First-principles data

formula & space group & case & functional & result & experiment \\
\hline
cubic K2SiH6 & Fm-3m & compare: mixture & GGA-PBE & volume per atom (PBE) 13.49 Å³/atom; formation energy (DFT-PBE) -0.175 eV/atom & - \\
Au2MoO4 & I41/amd & - & GGA-PBE & calculated direct gap Eg^dir 2.81 eV & - \\
AlGeSe & R-3m & - & HSE & calculated direct gap Eg^dir 1.45 eV & - \\
B2 LuPd & - & element: H & r²SCAN & average binding energy per inserted H atom 0.21 eV & - \\
copper scandium sulfide CuScS2 & I-42d & - & HSEsol & calculated energy band gap 2.16 eV & CuScS2 (P3m1): band gap 2.05 eV (powder, diffuse reflection spectroscopy) \\
RbTaMoO6 & Ima2 & - & r²SCAN & energy relative to competing phases -10 meV/atom & - \\
intermetallic GdAuZn2 & Fm-3m & - & r²SCAN & average volume per atom 18.1 Å³/atom & - \\
cobalt platinum oxide Co2PtO5 & C2/c & - & r2SCAN+U & bulk modulus B0 208 GPa & - \\
indium zirconium bromide In2ZrBr6 & Fm-3m & - & optB86b-vdW & total magnetic moment per atom 0.00 μB/atom & - \\
barium manganese tin arsenide Ba2Mn2SnAs4 & Ibam & - & r²SCAN & mass density 5.53 g/cc; energy relative to competing phases 57 meV/atom; cohesive energy per atom 3.65 eV/atom & - \\
FeClF2 & Cc & - & r2SCAN+U & mass density 3.47 g/cc & - \\
CsMgSb & P4/nmm & - & GGA-PBE & average volume per atom 37.6 Å³/atom & - \\
skutterudite CeFe4P12 & - & - & r²SCAN & lowest zone-centre optical mode frequency 109 cm^-1; ω_max(Γ) without LO-TO splitting 421 cm^-1 & - \\
NiSnO2(OH)2 & Fdd2 & - & r2SCAN+U & largest site-resolved magnetic moment 1.72 μ_B; magnetization 0.00 T; energy of the lowest non-ferromagnetic order relative to the ferromagnetic state -6 meV per magnetic atom & - \\
Ta3TeI7 & P3m1 & - & vdW-DF-cx & E_form -0.46 eV/atom & - \\
TbH2 & Fm-3m & - & GGA-PBE & shear modulus 51 GPa; modulus of elasticity in tension 127 GPa & - \\